Ga2SbBi [P-4m2]
functional: PET-OMAD-S (machine-learned potential)
G_VRH: 20.76 GPa
E_VRH: 53.65 GPa
elastic stiffness constant C11: 74.79 GPa
elastic stiffness constant C12: 19.47 GPa
elastic stiffness constant C13: 34.21 GPa
elastic stiffness constant C33: 61.42 GPa

TiSHCl [R3m]
functional: rev-vdW-DF2
G_VRH: 30.36 GPa
E_VRH: 76.04 GPa
elastic stiffness constant C11: 193.7 GPa
elastic stiffness constant C12: 56.73 GPa
elastic stiffness constant C13: 9.13 GPa

Pt8Al [I4/mmm]
functional: GFN1-xTB (tight binding)
G_VRH: 30.95 GPa
E_VRH: 87.86 GPa
elastic stiffness constant C11: 236.3 GPa
elastic stiffness constant C12: 153.1 GPa
elastic stiffness constant C13: 159.2 GPa
elastic stiffness constant C33: 216.8 GPa

InGeTe3 [P21/m]
functional: PET-OMat-S (machine-learned potential)
G_VRH: 5.44 GPa
E_VRH: 15.09 GPa
isotropic Poisson ratio (VRH): 0.388
polycrystalline longitudinal sound velocity: 2.250 km/s
speed of sound (shear waves, polycrystal): 0.964 km/s
θ_D from elastic constants: 101.8 K
expt.: InGeTe3 (R-3): longitudinal speed of sound = 2.842 km/s (polycrystal), transverse speed of sound = 1.709 km/s (polycrystal)

Zr2Ta2Ge3 [C2/m]
functional: PET-OMAD-S (machine-learned potential)
G_VRH: 55.09 GPa
E_VRH: 146.5 GPa
isotropic Poisson ratio (VRH): 0.330
polycrystalline longitudinal sound velocity: 4.626 km/s
speed of sound (shear waves, polycrystal): 2.333 km/s
θ_D from elastic constants: 297.9 K

Cu2CoAlO4 [P-3m1]
functional: CHGNet 0.3.0 (machine-learned potential)
G_VRH: 38.70 GPa
E_VRH: 106.5 GPa
elastic stiffness constant C11: 184.9 GPa
elastic stiffness constant C12: 83.23 GPa
elastic stiffness constant C13: 111.0 GPa
elastic stiffness constant C33: 397.6 GPa

HfSe [P63/mmc]
functional: PET-OMat-S (machine-learned potential)
G_VRH: 92.37 GPa
E_VRH: 224.5 GPa
elastic stiffness constant C11: 221.9 GPa
elastic stiffness constant C12: 81.25 GPa
elastic stiffness constant C13: 80.94 GPa
elastic stiffness constant C33: 256.1 GPa

joséite-B (Bi4Te2S)
functional: PET-OMat-S+D3(BJ) (machine-learned potential)
G_VRH: 17.88 GPa
E_VRH: 48.07 GPa
elastic stiffness constant C11: 79.83 GPa
elastic stiffness constant C12: 39.94 GPa
elastic stiffness constant C13: 42.58 GPa
elastic stiffness constant C33: 58.28 GPa

Ni8CuAg [P4/m]
functional: MACE-MPA-0 (machine-learned potential)
G_VRH: 70.75 GPa
E_VRH: 186.9 GPa
elastic stiffness constant C11: 248.5 GPa
elastic stiffness constant C12: 119.3 GPa
elastic stiffness constant C13: 151.2 GPa
elastic stiffness constant C33: 221.5 GPa

WRu2Al6 [Fmmm]
functional: PET-OMat-S (machine-learned potential)
G_VRH: 71.67 GPa
E_VRH: 186.0 GPa
isotropic Poisson ratio (VRH): 0.298
polycrystalline longitudinal sound velocity: 5.989 km/s
speed of sound (shear waves, polycrystal): 3.214 km/s
θ_D from elastic constants: 437.5 K

La3AuN3 [P4/mmm]
functional: MACE-MPA-0 (machine-learned potential)
G_VRH: 49.67 GPa
E_VRH: 127.0 GPa
elastic stiffness constant C11: 157.4 GPa
elastic stiffness constant C12: 50.10 GPa
elastic stiffness constant C13: 65.35 GPa
elastic stiffness constant C33: 192.3 GPa

TiFe2Si3 [Cmmm]
functional: PET-OMat-S (machine-learned potential)
G_VRH: 85.15 GPa
E_VRH: 218.0 GPa
isotropic Poisson ratio (VRH): 0.280
polycrystalline longitudinal sound velocity: 7.609 km/s
speed of sound (shear waves, polycrystal): 4.205 km/s
θ_D from elastic constants: 578.6 K

AgGa4AlSe8 [P-42m], on the lattice of AgIn4AlSe8
functional: PBEsol
G_VRH: 17.62 GPa
E_VRH: 40.78 GPa
elastic stiffness constant C11: 41.48 GPa
elastic stiffness constant C12: 12.76 GPa
elastic stiffness constant C13: 11.44 GPa

LaAu2CdGa2 [P-3m1]
functional: PET-OMat-S (machine-learned potential)
G_VRH: 27.47 GPa
E_VRH: 73.60 GPa
elastic stiffness constant C11: 134.6 GPa
elastic stiffness constant C12: 73.41 GPa
elastic stiffness constant C13: 54.44 GPa
elastic stiffness constant C33: 84.62 GPa

Co4Pt5Ni [P2/m]
functional: EAM (force field)
G_VRH: 64.19 GPa
E_VRH: 176.2 GPa
isotropic Poisson ratio (VRH): 0.373
polycrystalline longitudinal sound velocity: 4.388 km/s
speed of sound (shear waves, polycrystal): 1.976 km/s
θ_D from elastic constants: 283.5 K

BaSb3 [P21/c]
functional: SevenNet-0 (machine-learned potential)
G_VRH: 5.72 GPa
E_VRH: 15.91 GPa
isotropic Poisson ratio (VRH): 0.390
polycrystalline longitudinal sound velocity: 2.320 km/s
speed of sound (shear waves, polycrystal): 0.985 km/s
θ_D from elastic constants: 101.0 K

ZnCu2Al2S6 [P1]
functional: PET-OMat-S (machine-learned potential)
G_VRH: 19.33 GPa
E_VRH: 50.54 GPa
isotropic Poisson ratio (VRH): 0.307
polycrystalline longitudinal sound velocity: 4.606 km/s
speed of sound (shear waves, polycrystal): 2.429 km/s
θ_D from elastic constants: 296.8 K

ZrNb [Pmm2], constrained to the TaNb lattice
functional: PET-OMat-S (machine-learned potential)
G_VRH: 18.95 GPa
E_VRH: 54.80 GPa
isotropic Poisson ratio (VRH): 0.446
polycrystalline longitudinal sound velocity: 4.812 km/s
speed of sound (shear waves, polycrystal): 1.506 km/s
θ_D from elastic constants: 193.8 K
expt.: unstrained Nb0.5Zr0.5 (alloy, bcc, Im-3m): Debye temperature = 238 K (calorimetric)

TiReFe4 [F-43m]
functional: PET-OMat-S (machine-learned potential)
G_VRH: 84.35 GPa
E_VRH: 217.2 GPa
elastic stiffness constant C11: 262.7 GPa
elastic stiffness constant C12: 123.9 GPa
elastic stiffness constant C44: 96.11 GPa
isotropic Poisson ratio (VRH): 0.287

MgCd5S3Te3 [P3m1], constrained to the MgHg5S3Te3 lattice
functional: r2SCAN
G_VRH: 15.23 GPa
E_VRH: 40.96 GPa
elastic stiffness constant C11: 65.01 GPa
elastic stiffness constant C12: 34.89 GPa
elastic stiffness constant C13: 29.79 GPa

CuTa2W5 [Pm]
functional: MACE-MPA-0 (machine-learned potential)
G_VRH: 85.53 GPa
E_VRH: 232.1 GPa
isotropic Poisson ratio (VRH): 0.357
polycrystalline longitudinal sound velocity: 4.700 km/s
speed of sound (shear waves, polycrystal): 2.218 km/s
θ_D from elastic constants: 294.6 K

Hg3Mg4S3Te4 [R3m]
functional: PET-OMat-S (machine-learned potential)
G_VRH: 13.37 GPa
E_VRH: 35.99 GPa
elastic stiffness constant C11: 58.66 GPa
elastic stiffness constant C12: 28.14 GPa
elastic stiffness constant C13: 26.63 GPa
elastic stiffness constant C33: 70.41 GPa

OsPt6Ni [P4/mmm]
functional: PBEsol
G_VRH: 107.8 GPa
E_VRH: 288.1 GPa
elastic stiffness constant C11: 408.8 GPa
elastic stiffness constant C12: 237.2 GPa
elastic stiffness constant C13: 239.8 GPa
elastic stiffness constant C33: 397.2 GPa

Fe2Co3Al [P-3m1]
functional: MACE-MPA-0 (machine-learned potential)
G_VRH: 105.2 GPa
E_VRH: 271.0 GPa
elastic stiffness constant C11: 384.4 GPa
elastic stiffness constant C12: 146.7 GPa
elastic stiffness constant C13: 114.8 GPa
elastic stiffness constant C33: 400.5 GPa

HfCrRuAl [F-43m]
functional: PBEsol
G_VRH: 100.6 GPa
E_VRH: 254.1 GPa
elastic stiffness constant C11: 288.0 GPa
elastic stiffness constant C12: 123.9 GPa
elastic stiffness constant C44: 115.3 GPa
maximum local spin moment: 2.754 μ_B

Ca6SO2I6 [P-31m]
functional: SevenNet-l3i5+D3(BJ) (machine-learned potential)
G_VRH: 10.47 GPa
E_VRH: 27.67 GPa
elastic stiffness constant C11: 54.18 GPa
elastic stiffness constant C12: 28.48 GPa
elastic stiffness constant C13: 9.99 GPa
elastic stiffness constant C33: 37.86 GPa

Pb3CdSnTe5 [R3m]
functional: PET-OMAD-S (machine-learned potential)
G_VRH: 16.73 GPa
E_VRH: 44.24 GPa
elastic stiffness constant C11: 61.31 GPa
elastic stiffness constant C12: 29.26 GPa
elastic stiffness constant C13: 34.48 GPa
elastic stiffness constant C33: 54.51 GPa

Co2Al [P63/mmc]
functional: EAM (force field)
G_VRH: 40.72 GPa
E_VRH: 111.7 GPa
elastic stiffness constant C11: 230.2 GPa
elastic stiffness constant C12: 141.9 GPa
elastic stiffness constant C13: 77.64 GPa
elastic stiffness constant C33: 256.6 GPa

Cr2Pd2AgAu3 [Fmmm]
functional: MACE-MPA-0 (machine-learned potential)
G_VRH: 48.34 GPa
E_VRH: 129.3 GPa
isotropic Poisson ratio (VRH): 0.338
polycrystalline longitudinal sound velocity: 3.950 km/s
speed of sound (shear waves, polycrystal): 1.956 km/s
θ_D from elastic constants: 255.8 K

MoPt3Co2 [P-6m2]
functional: EAM (force field)
G_VRH: 50.30 GPa
E_VRH: 140.8 GPa
elastic stiffness constant C11: 326.1 GPa
elastic stiffness constant C12: 224.5 GPa
elastic stiffness constant C13: 173.5 GPa
elastic stiffness constant C33: 314.8 GPa

Nb4Zn3 [P6/mmm]
functional: PET-OMat-S (machine-learned potential)
G_VRH: 76.15 GPa
E_VRH: 194.2 GPa
elastic stiffness constant C11: 245.3 GPa
elastic stiffness constant C12: 109.4 GPa
elastic stiffness constant C13: 71.70 GPa
elastic stiffness constant C33: 298.5 GPa

K2ZnH4 [I4/mmm]
functional: PBEsol
G_VRH: 17.95 GPa
E_VRH: 43.29 GPa
elastic stiffness constant C11: 51.73 GPa
elastic stiffness constant C12: 19.99 GPa
elastic stiffness constant C13: 11.91 GPa